Task: estimate the DFT-r2SCAN result for Mn4Ga5Al4Si2 in P-1.
Answer: largest atomic moment 2.65 μB, magnetisation 0.00 T and size of the spin polarisation at Fermi level 0.00 %

Task: estimate the r2SCAN+rVV10 result for V2O5 in P-62m.
Answer: calculated least direct gap 0.99 eV
In the lab, V2O5 (Pmmn) shows a smallest direct gap of 2.3 eV (powder, diffuse reflectance).

Task: estimate the DFT-r2SCAN result for C14 Laves phase NbFe2(10-12) in P63/mmc.
Answer: work function 4.0 eV

Q: What does DFT-r2SCAN give for CuAl3O6 in R3?
A: The volume is 9 Å³/atom.

Q: What does r2SCAN+D4 give for La4SbO4I(001) in P-1 (remark: may be polar)?
A: The surface energy is 1.2 J/m2.

Q: What does r2SCAN+rVV10 give for ScZr3N5 in C2/m?
A: The formation energy is -1.9 eV/atom.

Task: estimate the r2SCAN+U result for Y2NiSiO6 in P-1.
Answer: density 4.59 g/cm³ and energy above competing phases 87 meV/atom

Q: What does r2SCAN+U+rVV10 give for Ti2SnO4 in P21?
A: The calculated band gap is 0.0 eV.

Task: estimate the r2SCANh result for CuAl2O4 in I41/amd.
Answer: net magnetic moment 0.0 μB/atom

Q: What does r2SCAN+rVV10 give for CdI2-type NiO2?
A: The density is 5.22 g/cm³ and the cohesive energy is 4.46 eV/atom.

Task: estimate the r2SCAN+U+rVV10 result for Ni3SnO5 in P21/m.
Answer: net magnetic moment 0.0 μB/atom

Q: What does DFT-r2SCAN give for Ba2LaAg2 in P21/m?
A: The net magnetic moment is 0.0 μB/atom.